When SbB2O4F [P32] is calculated with r2SCAN, the calculated minimum direct energy gap is 4.86 eV and the calculated electronic band gap Eg with SOC included is 4.68 eV.

When C40H28CuN2O6 [P-1] is calculated with HSE06, the calculated minimum direct energy gap is 2.27 eV.

We ran HSE06 on C18H18Br2N2O2 [P-1] and found that its calculated minimum direct energy gap is 4.44 eV and its calculated electronic band gap Eg with SOC included is 4.42 eV.

We ran HSE06 on K2NiSb2 [Cmcm] and found that its calculated minimum direct energy gap is 1.21 eV, its calculated electronic band gap Eg with SOC included is 1.11 eV and its calculated min. direct gap (incl. SOC) is 1.22 eV.

In the lab, TaLaON2 (alloy, Imma) shows a band gap of 2.0 eV (optical measurement). In the lab, TaLaON2 (phase not stated) shows an optical gap of 2.0 eV (powder, diffuse reflectance onset). We ran r2SCAN on TaLaON2 [Pmc21] and found that its calculated minimum direct energy gap is 1.86 eV and its calculated electronic band gap Eg with SOC included is 1.46 eV.

We ran HSE06 on C8H10N2O2 [P21] and found that its calculated minimum direct energy gap is 4.95 eV and its calculated electronic band gap Eg with SOC included is 4.95 eV.

We ran HSE06 on InAg2LaF8 [P2/m] and found that its calculated minimum direct energy gap is 3.77 eV and its calculated electronic band gap Eg with SOC included is 3.60 eV.

When VN3S2Cl2 [P-1] is calculated with HSE06, the calculated minimum direct energy gap is 1.81 eV and the calculated electronic band gap Eg with SOC included is 1.73 eV.

When Be4H7Cl [Pmn21] is calculated with HSE06, the calculated minimum direct energy gap is 7.21 eV and the calculated electronic band gap Eg with SOC included is 7.13 eV.

We ran HSE06 on SnMnTlCl5 [C2/c] and found that its calculated minimum direct energy gap is 3.97 eV and its calculated electronic band gap Eg with SOC included is 3.63 eV.

When VRbSe2 [Fddd] is calculated with HSE06, the calculated minimum direct energy gap is 1.87 eV.

In the lab, MnCaO3 (Pnma) shows a band gap of 1.55 eV (onset of optical conductivity). We ran HSE06 on MnCaO3 [P6322] and found that its calculated minimum direct energy gap is 4.15 eV.

We ran r²SCAN+U+rVV10 on MnYCsCl6 [P312] and found that its calculated minimum direct energy gap is 4.62 eV.

We ran HSE06 on LaAgTe2 [P-421m] and found that its calculated minimum direct energy gap is 1.64 eV, its calculated electronic band gap Eg with SOC included is 1.63 eV and its calculated min. direct gap (incl. SOC) is 1.63 eV.

When InCs3I4 [Cmmm] is calculated with HSE06, the calculated minimum direct energy gap is 3.77 eV, the calculated electronic band gap Eg with SOC included is 3.57 eV and the calculated min. direct gap (incl. SOC) is 3.66 eV.

We ran HSE06 on CoSr2SbO6 [C2/m] and found that its calculated minimum direct energy gap is 2.80 eV and its calculated electronic band gap Eg with SOC included is 2.79 eV.

We ran HSE06 on ScCrO3 [Pnma] and found that its calculated minimum direct energy gap is 4.35 eV.

We ran HSE06 on RbCsS [P4/nmm] and found that its calculated minimum direct energy gap is 2.98 eV and its calculated electronic band gap Eg with SOC included is 2.95 eV.

We ran HSE06 on Rb2BiCl5O20 [P-1] and found that its calculated minimum direct energy gap is 6.08 eV, its calculated electronic band gap Eg with SOC included is 4.86 eV and its calculated min. direct gap (incl. SOC) is 4.86 eV.

We ran r²SCAN+rVV10 on Cs3Tl3GeBr8 [R-3m] and found that its calculated minimum direct energy gap is 3.24 eV and its calculated electronic band gap Eg with SOC included is 3.06 eV.

When Cs4Na2BiSb [P-6m2] is calculated with r²SCAN+rVV10, the calculated minimum direct energy gap is 0.64 eV and the calculated electronic band gap Eg with SOC included is 0.28 eV.

When NbNaRbCl6 [P-31c] is calculated with HSE06, the calculated minimum direct energy gap is 1.62 eV.

When CoNiCa2N2 [Pmmm] is calculated with HSE06, the calculated minimum direct energy gap is 0.82 eV.

When W2PrRbO8 [C2/c] is calculated with HSE06 (remark: 4f levels left out), the calculated minimum direct energy gap is 5.33 eV, the calculated electronic band gap Eg with SOC included is 5.27 eV and the calculated min. direct gap (incl. SOC) is 5.28 eV.

We ran HSE06 on AuAgRb4As2 [C2/m] and found that its calculated minimum direct energy gap is 1.68 eV, its calculated electronic band gap Eg with SOC included is 1.63 eV and its calculated min. direct gap (incl. SOC) is 1.63 eV.

We ran r²SCAN+rVV10 on KCaPuCl6 [P-31c] and found that its calculated minimum direct energy gap is 1.12 eV and its calculated electronic band gap Eg with SOC included is 0.97 eV.

We ran HSE06 on InNa2BS4 [I-4] and found that its calculated minimum direct energy gap is 3.60 eV and its calculated electronic band gap Eg with SOC included is 3.60 eV.

We ran r2SCAN on RuLaLiH6 [P3m1] and found that its calculated minimum direct energy gap is 1.43 eV.

We ran HSE06 on Ca6Co3ScO12 [C2] and found that its calculated minimum direct energy gap is 2.75 eV.

When LuSrSi4N7 [P63mc] is calculated with HSE06, the calculated minimum direct energy gap is 4.48 eV and the calculated electronic band gap Eg with SOC included is 4.31 eV.

When NpHF6 [C2/m] is calculated with r²SCAN+rVV10, the calculated minimum direct energy gap is 1.43 eV and the calculated electronic band gap Eg with SOC included is 1.33 eV.

We ran HSE06 on C14H16CdN10O8 [P-1] and found that its calculated minimum direct energy gap is 4.21 eV and its calculated electronic band gap Eg with SOC included is 4.00 eV.